Crystal, Symmetry, System, Method, Remark, Result, experiment
PbMgGe2Cl14, P-31c, -, HSE06 hybrid DFT, -, calculated minimum direct band gap 2.95 eV, -
GaAs with 1×10¹³ cm⁻³ Ge at +0.26% strain, -, -, VASP (r²SCAN), the next with an even envelope, spacing to the next energy level 10.7 meV, -
ZnTe grown at 800 °C (anion share 0.5) with As at a doping level of 10^17.3 cm⁻³, -, -, our DFT code (r²SCAN), an upper limit, log10 of the compensating charge concentration in cm⁻³ 12, -
AlTh2GeTe2, Immm, -, r2SCAN meta-GGA, -, formation enthalpy -0.99 eV atom⁻¹, -
CsRb2BiV2O8, P-3m1, -, r2SCAN meta-GGA, -, hole self-trapping energy 0.83 eV; self-trapped hole level depth 1.78 eV, -
LiOH, P4/nmm, -, r2SCAN meta-GGA, -, atomic volume 8.8 Å³ per atom, volume 9.08 Å³/atom (diffraction)
Ti2Sb, I4/mmm, -, r2SCAN meta-GGA, -, formation enthalpy -0.54 eV atom⁻¹, -
K2Cu9S6, C2, -, r2SCAN meta-GGA, -, atomic volume 16.9 Å³ per atom, -
YRu2, Fd-3m, (111) surface plane, RPBE, "on (111), nearest to Ru", "dissociative adsorption barrier of gas-phase N2 (RPBE) 0.12 eV; dissociation barrier of adsorbed N2 (RPBE) 1.07 eV; transition-state energy ETS for dissociative adsorption of N2 with the RPBE functional 0.12 eV; E_ads(dissociated N2, adjacent fragments, RPBE) -0.61 eV", -
ZrSe3, P2_1/m, -, r²SCAN+rVV10, -, net magnetization 0.00 μB/atom, -
"ZrN on 2.3 nm HfO2 and 0.7 nm SiO2, cap plane with 2 Al, oxygen plane with 3 vacant, contact plane with 4 vacant, second plane with 1 O", -, -, DFT (PBEsol), -, work of separation 7.05 J/m^2, -
Th3N4, R-3m, -, r²SCAN+rVV10, -, density 10.60 g/cc; energy above the lowest-energy combination of other phases -226 meV/atom; cohesion energy 7.40 eV atom⁻¹, "density 10400 kg/m³, or 10.4 g/cm³ (hexagonal)"
Ba2CeAg2S5, C2/m, -, r²SCAN+rVV10, -, formation enthalpy -1.70 eV atom⁻¹, -
BeGa2Br4, P2_1, -, r²SCAN+rVV10, -, electron DOS mass 1.11 m₀; lightest principal electron mass 0.54 m₀; electron effective mass in the heaviest direction 1.15 m₀; energy separation to the next conduction band at the CBM 0.36 eV; hole density-of-states effective mass 2.14 m₀; hole effective mass in the lightest direction 1.03 m₀, -
MgHgO2, P63/mmc, (10-10) surface, r²SCAN+rVV10, -, ionization potential (semilocal DFT) 6.37 eV; depth of the conduction band minimum below the vacuum level in semilocal DFT 4.06 eV, -
WS2 grown at 650 °C (anion share 0.3) with Ta at a doping level of 10^18 cm⁻³, -, -, our DFT code (r²SCAN), -, log10 of the hole concentration in cm⁻³ 17.55; chemical potential excess over saturation -0.996 eV, -